DFT results

## trigonal barium phosphide (Ba$_{3}$P) (P-31m, trigonal)
r2SCAN+rVV10 results
G-modulus: 4 GPa
elastic modulus: 10 GPa

## tetragonal Sc$_{2}$TcAu intermetallic (P4/mmm, tetragonal)
r2SCAN results
G-modulus: 44 GPa
elastic modulus: 119 GPa

## tetragonal ordered Sn$_{0.5}$Ge$_{0.5}$S$_{2}$ (I-42m, tetragonal)
r2SCAN+rVV10 results
G-modulus: 15 GPa
elastic modulus: 38 GPa

## LaB12 (Fm-3m)
r2SCAN results
G-modulus: 108 GPa
elastic modulus: 264 GPa

## KBiTiVO6 (Pma2)
r2SCAN results
G-modulus: 41 GPa
elastic modulus: 101 GPa

## BaAg2GeTe4 (I222, no. 23)
r2SCAN+rVV10 results
G-modulus: 13 GPa
elastic modulus: 33 GPa

## monoclinic ordered Zr$_{0.5}$Ti$_{0.5}$O$_{2}$ (P2/c, monoclinic)
r2SCAN results
G-modulus: 87 GPa
elastic modulus: 228 GPa
lab value: Zr0.5Ti0.5O2 (alloy, Pbcn): Young's modulus = 161 GPa (impulse excitation on ceramics of several porosities)

## Cu3Ti3O8 (C2/m)
r2SCAN+U results
G-modulus: 52 GPa
elastic modulus: 140 GPa

## Ag2NiSnO4 (P2/m)
r2SCAN+U results
G-modulus: 38 GPa
elastic modulus: 105 GPa

## hexagonal scandium copper silicide (Sc$_{2}$CuSi$_{3}$) (P-6m2, hexagonal)
r2SCAN results
G-modulus: 55 GPa
elastic modulus: 141 GPa

## monoclinic manganese chromium vanadium oxide (MnCrVO$_{6}$) (P2$_{1}$, monoclinic)
r2SCAN+U results
G-modulus: 92 GPa
elastic modulus: 238 GPa

## triclinic CrCaP$_{2}$O$_{7}$ (P-1, triclinic)
r2SCAN+U results
G-modulus: 37 GPa
elastic modulus: 93 GPa

## trigonal TaSi$_{2}$P$_{4}$ (P-3m1, trigonal)
r2SCAN+D4 results
G-modulus: 39 GPa
elastic modulus: 93 GPa

## rhombohedral scandium zirconium titanium nitride (Sc$_{3}$ZrTiN$_{5}$) (R3m, rhombohedral)
r2SCAN results
G-modulus: 178 GPa
elastic modulus: 427 GPa

## ScW2C3 (R-3m)
r2SCAN results
G-modulus: 129 GPa
elastic modulus: 339 GPa

## orthorhombic AlZnAsSe (Pmm2, orthorhombic)
r2SCAN+rVV10 results
G-modulus: 36 GPa
elastic modulus: 92 GPa

## rhombohedral Sb$_{2}$TeSe$_{2}$ (R-3m, rhombohedral)
r2SCAN+rVV10 results
G-modulus: 21 GPa
elastic modulus: 53 GPa

## orthorhombic indium tin oxide (In$_{2}$SnO$_{5}$) (Cmcm, orthorhombic)
r2SCAN results
G-modulus: 54 GPa
elastic modulus: 147 GPa

## NaSi3As3 (Cmc21)
r2SCAN+rVV10 results
G-modulus: 22 GPa
elastic modulus: 55 GPa

## orthorhombic Be$_{8}$YbAs$_{2}$P$_{4}$ (Immm, orthorhombic)
r2SCAN results
G-modulus: 38 GPa
elastic modulus: 99 GPa

## orthorhombic InCdPS (Pmn2$_{1}$, orthorhombic)
r2SCAN results
G-modulus: 25 GPa
elastic modulus: 66 GPa

## tetragonal molybdenum tetrafluoride (I4/mmm, tetragonal)
r2SCAN+U+rVV10 results
G-modulus: 44 GPa
elastic modulus: 109 GPa

## Ca9Pd (P63/mcm)
r2SCAN results
G-modulus: 9 GPa
elastic modulus: 23 GPa

## triclinic thallium antimony sulfide (P-1, triclinic)
r2SCAN results
G-modulus: 7 GPa
elastic modulus: 18 GPa

## trigonal NbTeI (P31m, trigonal)
r2SCAN+rVV10 results
G-modulus: 18 GPa
elastic modulus: 46 GPa

## rhombohedral lithium barium erbium telluride (Li$_{2}$BaEr$_{4}$Te$_{6}$) (R3m, rhombohedral)
r2SCAN results
G-modulus: 21 GPa
elastic modulus: 56 GPa

## orthorhombic CdSbAs (I2$_{1}$2$_{1}$2$_{1}$, orthorhombic)
r2SCAN results
G-modulus: 20 GPa
elastic modulus: 50 GPa

## orthorhombic titanium boride (TiB$_{4}$) (Immm, orthorhombic)
r2SCAN results
G-modulus: 197 GPa
elastic modulus: 459 GPa

## rhombohedral GaZnAsS (R3m, rhombohedral)
r2SCAN+rVV10 results
G-modulus: 41 GPa
elastic modulus: 105 GPa

## Na2PdSn (F-43m)
r2SCAN+rVV10 results
G-modulus: 18 GPa
elastic modulus: 48 GPa

## VMn3 (Immm)
r2SCAN results
G-modulus: 46 GPa
elastic modulus: 119 GPa

## orthorhombic barium lead manganese oxide (Ba$_{3}$PbMn$_{3}$O$_{10}$) (Cmc2$_{1}$, orthorhombic)
r2SCAN results
G-modulus: 45 GPa
elastic modulus: 115 GPa